First-principles data

MACE-MPA-0 (machine-learned potential) predicts that AgCuNi₁₂Ir₂ (#65) has a bulk modulus of 206 GPa.
r2SCAN predicts that Li substituting for Zn in ScZr2Rh4Zn (R-3m) (1 in 4) has a substitution energy of 0.3 eV.
r2SCAN gives the Cl_O defect (site 4 of 6) in NbTaO₅ (#10) (1/20 substitution) a lattice constant a of 6.410 Å, a lattice constant b of 3.782 Å, a lattice constant c of 7.416 Å, a mean distance from the doped site to its 3 nearest neighbours of 2.576 Å and a change in volume per atom of 4.246 %.
EV93 gives Li2O (Pnma) a calculated band gap of 6.2 eV. As measured, Li2O (Fm-3m) has a band gap of 8.0 eV.
PBEsol predicts that the In₂AsSb (1 1 0) surface (#122) (8.9 Å thin film) has an ionization energy of 4.7 eV.
PET-OMAD-S (machine-learned potential) gives the AlAgPdHf (1 1 0) surface (#216) (11.4 Å thin film) a surface energy of 1.5 J/m2.
optPBE-vdW predicts that the Cd₃Mg₂Se₂Te₃ (1 0 0) surface (#119) (6.7 Å thin film) has an ionization energy of 5.7 eV.
r2SCAN predicts that Hg₂CdTe₃ (#25) has an energy of formation of -0.3 eV/atom.
OFR2 predicts that the Alᵢ⁰ defect in Al₅Ti₂ (#139) (35-atom supercell, Ti-rich conditions) (remark: doubtful: it includes the strain energy of another functional's geometry) has a defect formation energy of 3.1 eV.
LDA predicts that the Br_O defect in IrO₂ (iridium oxide) (#205) (1/16 substitution) has a density of states within about 0.4 eV of the Fermi level of 0.629 states/eV per atom.
LDA gives a neutral Mg vacancy in MgZnO2 (P63mc) (32-atom cell, from the pure elements) (remark: doubtful: it includes the strain energy of another functional's geometry) a defect formation energy of 8.8 eV.
r2SCAN gives BSiGeP (P-4) a hole mass (harmonic mean over directions) of 0.249 m_e.
PBEsol predicts that Co₂IrSc₄ (#166) has an elastic constant C33 of 146.4 GPa, an elastic constant C44 of 58.74 GPa, a Poisson's ratio (Hill average) of 0.324, a longitudinal speed of sound in a polycrystal of 4.963 km/s, a transverse speed of sound in a polycrystal of 2.532 km/s and an elastic Debye temperature of 329.0 K.
r2SCAN gives the Sb_Se defect (next to 2 Ta and 1 Zr) in TaZr₂Se₆ (#2) (1/24 substitution) (remark: doubtful: it includes the strain energy of another functional's geometry) a substitution energy of 1.9 eV.
PBEsol gives the Mg₅CaP₄ (112̄0) surface (#164) (8.4 Å thin film) an electron affinity of 3.2 eV.
PBEsol predicts that the N_O defect (site 1 of 3) in Al₄CaSrO₈ (#44) (1/24 substitution) has a substitution energy of 5.5 eV.